Computed values

Formula & Space group & Case & Method & Remark & Result & measured \\
\hline
foordite Nb$_2$SnO$_6$ & - & -2.4% uniaxial strain parallel to [100] & SevenNet-0 (machine-learned potential) & - & V/N 13.5 Å^3/atom & unstrained Nb2SnO6 (C2/c): volume 12.87 Å³/atom (diffraction) \\
rhombohedral ordered GaP$_{0.75}$As$_{0.25}$ & R$\bar{3}$m & - & DFT (PBEsol) & - & V/N 17.0 Å^3/atom & - \\
orthorhombic indium gallium aluminum phosphide (In$_2$Ga$_3$AlP$_6$) & Pmm2 & - & HSE06 hybrid DFT & - & calculated E$_g$^dir 2.094 eV & - \\
monoclinic Hf-Ta-Rh compound HfTa$_3$Rh$_4$ & Cm & -0.8% biaxial strain parallel to (001) & optB86b-vdW & - & density of electronic states g(E) within roughly 0.2 eV on either side of the Fermi level 0.759 states/eV per atom & - \\
orthorhombic Zr$_4$CN & Cmmm & +2% biaxial strain parallel to (010) & r2SCAN meta-GGA & without LO-TO splitting & highest phonon wavenumber at q = 0 (without LO–TO splitting) 579 cm-1 & - \\
orthorhombic ordered Mg$_{0.4}$Cd$_{0.4}$Hg$_{0.2}$Te & Imm2 & - & ωB97X & doubtful: the k-mesh, or the interpolation on it, may be too coarse & calculated band gap 6.21 eV & - \\
TaWN2 & Cmc21 & - & PET-OMat-S (machine-learned potential) & - & ΔH$_f$ -0.73 eV per atom & - \\
orthorhombic ordered CaAuSb$_{0.75}$As$_{0.25}$ & Imm2 & - & HSE06 hybrid DFT & - & ΔH$_f$ -0.89 eV per atom & - \\
tetragonal cesium gallium fluoride (Cs$_2$GaF$_5$) & P4/mmm & - & HISS & - & bulk modulus K 25 GPa & - \\
Mg2SSe & P-4m2 & +1.2% uniaxial strain along [001] & DD-PBE0 & - & calculated band gap 4.33 eV & - \\
tetragonal magnesium aluminum selenide (MgAl$_2$Se$_4$) & P$\bar{4}$2m & - & r²SCAN+D3(BJ) & - & V/N 24.7 Å^3/atom & - \\
monoclinic ordered TiSi$_{0.5}$Ge$_{0.5}$ & Pm & - & MS-PBEl & - & density of electronic states g(E) within roughly 0.4 eV on either side of the Fermi level 0.460 states/eV per atom & - \\
Fe3Pb & P63/mmc & - & PBEsol+SOC & - & net spin moment 1.85 μ_B/atom & - \\
alpha-As2Te3 & C2/m & -1.5% uniaxial strain along [001] & SevenNet-l3i5+D3(BJ) (machine-learned potential) & - & V/N 27.4 Å^3/atom & unstrained As2Te3 (C2/m): volume 28.47 Å³/atom (diffraction) \\
Ta2NbRu6Pt3 & C2/m & at 6 GPa & HSE06 hybrid DFT & - & calculated band gap 0.00 eV & - \\
MnNi3S4 & P-43m & - & r²SCAN+rVV10 & - & ΔH$_f$ -0.59 eV per atom & - \\